DFT results

PBEsol+D3(BJ) gives a sheet of H3OF [Pnma] (1 layer) (remark: doubtful: it includes the strain energy of another functional's geometry) a formation enthalpy of -1.42 eV atom⁻¹. LAK gives iron diboride (FeB2) [Pnma] (remark: doubtful: it includes the strain energy of another functional's geometry) a formation enthalpy of 0.11 eV atom⁻¹. MACE-MPA-0 (machine-learned potential) predicts that Bi4Sb4Te5Se7 [P2/m] (remark: doubtful: it includes the strain energy of another functional's geometry) has a formation enthalpy of -0.27 eV atom⁻¹. MACE-MPA-0 (machine-learned potential) predicts that Sn3SSe2 [P-3m1] has a formation enthalpy of -0.42 eV atom⁻¹. PBEsol predicts that cobalt nickel silicide (Co2NiSi6) [Immm] has a formation enthalpy of -0.57 eV atom⁻¹. SevenNet-l3i5 (machine-learned potential) gives HfPb2Si3N8 [Pm] a formation enthalpy of -0.32 eV atom⁻¹. SevenNet-0 (machine-learned potential) gives manganese nickel palladium germanide (MnNi2Pd3Ge3) [Amm2] a formation enthalpy of -0.33 eV atom⁻¹. LDA gives Ga4Te2SeS [Cm] (remark: doubtful: it includes the strain energy of another functional's geometry) a formation enthalpy of -0.42 eV atom⁻¹. PBE gives InAl2BP4 [Pm] a formation enthalpy of -0.27 eV atom⁻¹. PET-MAD-S 1.6 (machine-learned potential) predicts that NaLi5Cl4Br2 [C2/m] has a formation enthalpy of -1.99 eV atom⁻¹. PBEsol predicts that TaSiC2 [P6_3mc] has a formation enthalpy of 0.12 eV atom⁻¹. PET-MAD-S 1.6 (machine-learned potential) predicts that Li2ClBr [P3m1] has a formation enthalpy of -1.95 eV atom⁻¹. PET-OMAD-S (machine-learned potential) gives Ga3Al3As2N4 [Cm] a formation enthalpy of -0.66 eV atom⁻¹. PBE gives barium lanthanum tantalum oxide (Ba2LaTaO6) [C2/m] a formation enthalpy of -3.07 eV atom⁻¹. LDA gives gallium aluminum arsenide (Ga2Al3As5) [R3m] (remark: doubtful: it includes the strain energy of another functional's geometry) a formation enthalpy of -0.41 eV atom⁻¹. MACE-MPA-0+D3(BJ) (machine-learned potential) predicts that barium zirconium titanium oxide (Ba3ZrTi2O9) [P-3m1] has a formation enthalpy of -3.36 eV atom⁻¹. PBE predicts that KRb2Ti3P3Br6 [P-62m] (remark: doubtful: it includes the strain energy of another functional's geometry) has a formation enthalpy of -1.06 eV atom⁻¹. r2SCAN gives a nanosheet of W2Mo2S7Se [Pm] (1L) (remark: doubtful: it includes the strain energy of another functional's geometry) a formation enthalpy of -0.90 eV atom⁻¹. PET-MAD-S 1.6 (machine-learned potential) predicts that cotunnite-type calcium difluoride has a formation enthalpy of -4.23 eV atom⁻¹. As measured, CaF2 (fluorite, Fm-3m) has a formation enthalpy of -1219.6 kJ/mol (298.15 K). MACE-MPA-0 (machine-learned potential) predicts that hafnium(IV) silicate (HfSiO4) [Cmmm] has a formation enthalpy of -3.10 eV atom⁻¹. In experiments on HfSiO4 (I41/amd), the formation enthalpy is -2050 kJ/mol (powder, 298 K, drop solution calorimetry). r2SCAN predicts that rutile vanadium(IV) oxide [P4_2/mnm] has a formation enthalpy of -2.67 eV atom⁻¹. Experiment gives it a formation enthalpy of -713 kJ/mol (tetragonal). PBE gives gallium aluminum phosphide (GaAl2P3) [I-4m2] a formation enthalpy of -0.56 eV atom⁻¹. LDA predicts that copper zinc selenide (CuZnSe2) [R3m] (remark: doubtful: it includes the strain energy of another functional's geometry) has a formation enthalpy of -0.35 eV atom⁻¹. SevenNet-l3i5 (machine-learned potential) gives BaSr2Zr2Nb2O12 [R3m] a formation enthalpy of -2.98 eV atom⁻¹. LDA predicts that manganese aluminum lead germanide (Mn2Al2PbGe) [P4mm] has a formation enthalpy of 0.05 eV atom⁻¹. PBE predicts that gallium aluminum nitride (Ga3AlN4) [Cm] (remark: doubtful: it includes the strain energy of another functional's geometry) has a formation enthalpy of -0.70 eV atom⁻¹. r2SCAN predicts that a nanosheet of tungsten(IV) sulfide (WS2) [P6_3/mmc] (1L) (remark: doubtful: it includes the strain energy of another functional's geometry) has a formation enthalpy of -0.93 eV atom⁻¹. PBE gives potassium zinc mercury antimonide (K3Zn2HgSb3) [R32] a formation enthalpy of -0.38 eV atom⁻¹. PET-OMat-S (machine-learned potential) predicts that a nanosheet of rucklidgeite (PbBi2Te4) (1L) (remark: doubtful: it includes the strain energy of another functional's geometry) has a formation enthalpy of -0.27 eV atom⁻¹. PBE+D3(BJ) predicts that C14 SrMg2 [P63/mmc] (remark: doubtful: it includes the strain energy of another functional's geometry) has a formation enthalpy of -0.09 eV atom⁻¹. In experiments on it, the formation enthalpy is -21.4 kJ/mol. PBE predicts that Ga2AlB2P5 [R3m] has a formation enthalpy of -0.22 eV atom⁻¹. PBEsol predicts that CoAgSiGe [Pmc2_1] has a formation enthalpy of -0.14 eV atom⁻¹.